AlSSi (space group C2/m)
functional: r2SCAN+rVV10
highest phonon frequency at q = 0 for the cell used in the calculation: 527.0 cm⁻¹

Ca2Co3Cu (space group R-3m), keeping the Ca2Co3Au lattice
functional: WC
net spin moment: 0.6 μ_B/atom

GeSiSn (space group P3m1)
functional: v2-sregTM
density of electronic states g(E) within roughly 0.2 eV on either side of the Fermi level: 0.028 states/eV per atom

Be4Hg2S3Se3 (space group P3m1)
functional: SOGGA
formation energy per atom: -0.5 eV atom⁻¹

K2Ag2SeTe (space group P-6m2)
functional: MACE-MPA-0 (machine-learned potential)
remark: without LO-TO splitting
maximum zone-center phonon frequency (no LO-TO splitting): 159 cm⁻¹

Sb2GeS (space group I-42d)
functional: PBEsol
density of electronic states g(E) within roughly 0.2 eV on either side of the Fermi level: 0.529 states/eV per atom

CoFK2O2 (space group P-3m1)
functional: PET-OMat-S (machine-learned potential)
atomic volume: 13 Å3/atom

Br2ClNbO (space group C2), uniaxially strained by -1.6% along [100]
functional: HSE06+D3(BJ)
lowest ω_opt(Γ) (< 0 if imaginary): 43.18 cm⁻¹

Cd4HgTe5 (space group I-4m2)
functional: PBEsol
formation energy per atom: -0.3 eV atom⁻¹

TlPbBr3 (space group R3c)
functional: SevenNet-l3i5 (machine-learned potential)
G_VRH: 4.79 GPa
VRH Young's modulus: 13.18 GPa
single-crystal elastic constant C11: 25.14 GPa
single-crystal elastic constant C12: 16.43 GPa
single-crystal elastic constant C13: 15.32 GPa
single-crystal elastic constant C33: 19.26 GPa

MoNb2O8 (space group Cmm2)
functional: r²SCAN
mass per unit volume: 4.415 g/cm3
mean nearest-neighbour distance: 1.839 Å
lattice parameter a: 3.776 Å
b-axis lattice constant: 20.59 Å
average Nb-site bond length (5 nearest neighbors): 1.964 Å

diphosphorus trisulfide (P2S3) (space group P21/c), keeping the As2S3 lattice
functional: HSE06+D3(BJ)
theoretical minimum direct band gap: 3.120 eV

N4Sc2SnZn (space group I-4)
functional: HSE06
remark: without LO-TO splitting
maximum zone-center phonon frequency (no LO-TO splitting): 655 cm⁻¹

MgBeCd4Se2Te4 (space group C2), +2% uniaxial strain along [010]
functional: r²SCAN
remark: without LO-TO splitting
maximum zone-center phonon frequency (no LO-TO splitting): 402 cm⁻¹

Cd4MgSe5 (space group I-4)
functional: r2SCAN+SOC
theoretical band gap Eg: 1.4 eV

F6GaNb (space group Fm-3m)
functional: DD-r2SCANH
theoretical minimum direct band gap: 7.209 eV

GePb2Se2Te (space group P3m1), keeping the Pb2SnSe2Te lattice
functional: HSE06
lowest ω_opt(Γ) (< 0 if imaginary): 21.63 cm⁻¹

h-BN (space group P63/mmc)
functional: LDA
atomic volume: 9 Å3/atom
experiment: volume 9.04 Å³/atom (diffraction)

CrGaRu2 (space group Fm-3m)
functional: PBEsol+SOC
net spin moment: 0.3 μ_B/atom

MgSSeZn (space group Pmm2)
functional: LDA
theoretical minimum direct band gap: 1.979 eV

F4NbRb2 (space group I4/mmm), keeping the Cs2NbF4 lattice
functional: HSE06
density of electronic states g(E) within roughly 0.2 eV on either side of the Fermi level: 0.736 states/eV per atom

zirconium disulfide (ZrS2) (space group P63mc), uniaxially strained by +2% along [11-20]
functional: MGGAC
theoretical minimum direct band gap: 2.095 eV

Au5Sn (space group R32), at a pressure of 20 GPa
functional: r²SCAN
lowest ω_opt(Γ) (< 0 if imaginary): 53.70 cm⁻¹

Cd5S3Se2 (space group Immm)
functional: HSE06
remark: doubtful: it includes the strain energy of another functional's geometry
formation energy per atom: -0.6 eV atom⁻¹